Simulation summary

Compound; Space group; Case; Functional; Remark; Result; expt.
tetragonal ZrIn₂; I4₁/amd, No. 141; spin-restricted; DFT (PBE); -; energy of formation -0.29 eV/atom; ZrIn2 (I41/amd): formation enthalpy -114.6 kJ/mol (298 K, drop solution calorimetry in liquid aluminium)
rhombohedral Th₁₃Co₈Au₆Pb₁₃; R3, No. 146; -; DFT (r2SCAN); -; "largest atomic moment 1.80 μB; lead of parallel spins over the best other order -2 meV per magnetic atom"; -
RhPb; P6/mmm; -; DFT (PBE); -; energy of formation -0.07 eV/atom; formation enthalpy -33 kJ/mol (high-temperature direct synthesis calorimetry)
orthorhombic CsTlOF₂; Cmc2₁, No. 36; -; hybrid DFT (HSE06); -; energy of formation -1.79 eV/atom; -
cubic TcH₂; Fm-3m, No. 225; -; DFT (r2SCAN); -; calculated band gap 0.00 eV; -
Heusler YAu2In; Fm-3m; (111) surface; DFT (r2SCAN); -; work function 4.34 eV; -
triclinic Li₂Pd₂O₃; P-1, No. 2; -; DFT (r2SCAN); -; "density 5.80 g/cm³; cohesive energy 4.00 eV/atom"; -
cubic ZnSc₂S₄; Fd-3m, No. 227; -; r2SCAN+rVV10; -; calculated least direct gap 0.89 eV; band gap 2.07 eV (powder, diffuse reflectance)
cubic Ti₇Nb₉; P-43m, No. 215; -; DFT (r2SCAN); -; net moment 0.47 μB/atom; -
orthorhombic CsAuO; Pnma, No. 62; -; r2SCAN+rVV10; -; net moment 0.00 μB/atom; -
tetragonal LaRhTl₅; P4/mmm, No. 123; -; DFT (r2SCAN); -; net moment 0.00 μB/atom; -
rhombohedral Li₃Ni₃OF₇; R3m, No. 160; -; r2SCAN+U; -; calculated band gap 3.85 eV; -
monoclinic SrSi₂O₂N₂; P2₁, No. 4; -; DFT (PBE); -; volume 13.4 Å³/atom; -
orthorhombic LiMnPO₄; Cmcm, No. 63; element: Li; r2SCAN+U; -; energy above rivals once emptied of Li -47 meV per atom; -
tetragonal Rb₄ScCr₂F₁₂; I4₁md, No. 109; -; a study of an altermagnet's splitting in HSE06 (with r2SCAN's k-mesh correction); from a coarse k-mesh; mean altermagnetic splitting in HSE06 0.044 eV; -
trigonal LiCaNi₂P₂; P-3m1, No. 164; -; DFT (r2SCAN); -; net moment 0.00 μB/atom; -
monoclinic OH₂I₂; P2₁, No. 4; -; r2SCAN+D4; -; calculated band gap 1.73 eV; -
hexagonal LuPtSn; P-62m, No. 189; -; r2SCAN+rVV10; -; "density 13.18 g/cm³; cohesive energy 5.88 eV/atom; states at Fermi level 0.283 per eV per atom"; -
orthorhombic Mg₂Tl; Cmcm, No. 63; -; DFT (r2SCAN); -; energy of formation -0.05 eV/atom; -
tetragonal Na₂CuFeO₄; I-4, No. 82; -; r2SCAN+U; -; volume 11.8 Å³/atom; -
trigonal LiZnScN₂; P3m1, No. 156; -; hybrid DFT (HSE06); -; calculated least direct gap 3.50 eV; -
triclinic BaPtF₅; P-1, No. 2; -; DFT (r2SCAN); -; "density 6.47 g/cm³; cohesive energy 4.42 eV/atom"; -
hexagonal K₂Nb₃Tc₃Te₆; P-6, No. 174; -; hybrid DFT (HSE06); -; calculated band gap 0.99 eV; -
trigonal PtBeAl₃; P3m1, No. 156; -; DFT (PBE); -; "density 6.24 g/cm³; energy above competing phases 150 meV/atom; cohesive energy 4.31 eV/atom; states at Fermi level 0.26 per eV per atom"; -
rhombohedral Na₃Au₃Sb₂; R-3m, No. 166; -; r2SCAN+rVV10; -; bulk modulus 36 GPa; -
Li5CoO4; Pmmn; -; DFT (r2SCAN); -; net moment 0.00 μB/atom; -
trigonal LiCoMoCl₆; P312, No. 149; -; r2SCAN+rVV10; -; "density 3.26 g/cm³; energy above competing phases 45 meV/atom; cohesive energy 3.62 eV/atom"; -
tetragonal ordered Rb₀.₅K₁.₅O; P-4m2, No. 115; -; DFT (r2SCAN); -; energy of formation -1.13 eV/atom; -
hexagonal SrCuAs; P6₃/mmc, No. 194; -; DFT (PBE); -; net moment 0.00 μB/atom; -
tetragonal ErPt₃Si; P4mm, No. 99; -; DFT (PBE); 4f moments left out; net moment 0.00 μB/atom; -
monoclinic BaAl₂TiO₆; C2/m, No. 12; -; r2SCAN+rVV10; -; bulk modulus 119 GPa; -
orthorhombic CaFe₂Se₄; Cmmm, No. 65; -; r2SCAN linear response; -; "magnon bandwidth by linear response 152 meV; Curie-Weiss temperature by linear response -1247 K; magnon speed by linear response 74.7 km/s; mean-field Néel temperature by linear response 1274 K"; -